DFT results

AgZnF3 (Cmcm), at 16 GPa / SevenNet-0 (machine-learned potential) / atomic volume 11.1 A^3/atom; vs measured: AgZnF3 (Pm-3m) at ambient pressure: volume = 11.77 Å³/atom (diffraction)
α2-Ti3Ga, (0001) in-plane biaxial strain of +1.5% / DFT-PBEsol / atomic volume 16.0 A^3/atom; vs measured: unstrained Ti3Ga (P63/mmc): volume = 16.54 Å³/atom (diffraction)
O2 Pb1 Sn1 (P4mm, No. 99), -1% [001] uniaxial strain / PBE+D3(BJ) / atomic volume 18.5 A^3/atom
CaPbNb2O6 (Amm2) / MACE-MPA-0 (machine-learned potential) / atomic volume 13.4 A^3/atom
Al1 Ga3 N4 (P-43m, No. 215) / DFT-PBE / atomic volume 11.6 A^3/atom
Al1 In1 Sb2 (P-4m2, No. 115) / DFT (LDA) / atomic volume 31.1 A^3/atom
Sn4S5Se2Te (Cm) / DFT-PBEsol / atomic volume 25.2 A^3/atom
wurtzite CuI (P63mc, No. 186), -0.8% [0001] uniaxial strain / WC / atomic volume 26.6 A^3/atom; vs measured: unstrained CuI (P63mc): volume = 28.51 Å³/atom (diffraction)
Au3Ag2Sn (C2/m), -2.4% biaxial strain in the (001) plane / DFT-PBEsol / atomic volume 17.4 A^3/atom
face-centered cubic Al / DFT-PBE / atomic volume 16.5 A^3/atom; vs measured: volume = 16.60 Å³/atom (diffraction)
Nb1 P2 Ta1 (Pm, No. 6) / DFT-r2SCAN / atomic volume 17.9 A^3/atom
L12 PtNi3 (Pm-3m, No. 221) / MACE-MPA-0 (machine-learned potential) / atomic volume 12.2 A^3/atom
C1 Hf3 N3 Zr1 (R3m, No. 160) / DFT-PBE / atomic volume 12.0 A^3/atom
Li6NI3 (I4/m) / PBEsol+D3(BJ) / atomic volume 19.5 A^3/atom
wurtzite ZnS, (0001) in-plane biaxial strain of -1% / DFT-PBE / atomic volume 19.9 A^3/atom; vs measured: unstrained ZnS (P63mc): volume = 19.81 Å³/atom (diffraction)
Cl1 P1 W1 (P-6m2, No. 187) / PBE+D3(BJ) / atomic volume 16.9 A^3/atom